Simulation summary

compound, symmetry, system, method, remark, result, measured
nickel phosphorus trisulfide (NiPS3), C2/m, -, HSE06, -, cell volume per atom 21 A^3/atom, -
marcasite-type RuAs2, Pnnm, -, r²SCANh, -, cell parameter a 5.414 Å; unit-cell parameter b 6.185 Å; c-axis length 2.984 Å, "a = 5.41, b = 6.17 Å (on the paper's own axes)"
Sr(NO3)2, Pa-3, -, r²SCANh, -, calculated E_gap 5.5 eV, -
perovskite O3TiY, Pnma, -, r²SCAN0, without LO-TO splitting, maximum zone-center phonon frequency (no LO-TO splitting) 702 cm^-1, "highest zone-centre phonon = 650 cm⁻¹ (single crystal, 80 K, polarized Raman scattering)"
alpha-strontium aluminate, -, geometry: r2SCAN, r²SCANh, -, calculated E_gap 5.8 eV, band gap = 6.5 eV
Cd4I3P2, Pbca, -, vdW-DF3-opt2, -, enthalpy of formation -0.3 eV per atom, -
GeP4Rb4S12, C2/c, -, HSE06+D3, -, enthalpy of formation -0.8 eV per atom, -
zinc-blende boron phosphide, F-43m, -, PBEsol, -, isotropic shear modulus 163 GPa; polycrystalline elastic modulus E 371 GPa; ν (polycrystalline) 0.136; elastic stiffness c11 346 GPa; elastic stiffness c12 81.1 GPa; elastic stiffness c13 81.1 GPa, "shear modulus = 157 GPa (polycrystal, derived from nanoindentation modulus and X-ray bulk modulus), Young's modulus = 324 GPa, Poisson's ratio = 0.19, C11 = 315 GPa (293 K), C12 = 100 GPa (zincblende, 298 K, Brillouin scattering)"
NaCl-type rubidium bromide, -, -, HSE06+D3, -, cell parameter a 6.788 Å, a = 6.85 Å
olivine-type cadmium orthogermanate, Pnma, -, BEEF-vdW, -, cell parameter a 11.420 Å; unit-cell parameter b 6.721 Å; c-axis length 5.305 Å, "a = 11.12, b = 6.57, c = 5.19 Å (diffraction, on the paper's own axes)"
wurtzite gallium nitride, P63mc, -, OFR2, -, isotropic shear modulus 106 GPa; polycrystalline elastic modulus E 268 GPa; ν (polycrystalline) 0.261; elastic stiffness c11 342 GPa; elastic stiffness c12 128 GPa; elastic stiffness c13 90.5 GPa, "shear modulus = 120 GPa (isotropic average), Young's modulus = 308 GPa (single crystal), Poisson's ratio = 0.23 (biaxial strain, survey of literature data, x-ray lattice strain), C11 = 390 GPa (single crystal, 300 K), C12 = 145 GPa (wurtzite), C13 = 106 GPa (single crystal, 300 K)"
magnesium oxide (MgO), Fm-3m, -, "PET-OMAD, harmonic, on a structure that the potential relaxed and DFT didn't", without LO-TO splitting, maximum zone-center phonon frequency (no LO-TO splitting) 400 cm^-1, "highest zone-centre phonon = 396 cm⁻¹ (rocksalt, single crystal, 300 K, infrared spectroscopic ellipsometry)"
ZrPt, Cmcm, -, PBE, -, enthalpy of formation -1.1 eV per atom, formation enthalpy = -190 kJ/mol
sodium tungstate (Na2WO4), Fd-3m, -, vdW-DF-cx, -, enthalpy of formation -2.2 eV per atom, "formation enthalpy = -1545 kJ/mol, or -2.287 eV/atom (reaction calorimetry)"
Ba2ClCsS4Sn, P21/c, -, SCAN, -, cell parameter a 10.027 Å; unit-cell parameter b 8.885 Å; c-axis length 12.645 Å; beta 90.90 °, -
B3CsGeO7, Pna21, -, r2SCAN, -, enthalpy of formation -2.4 eV per atom, -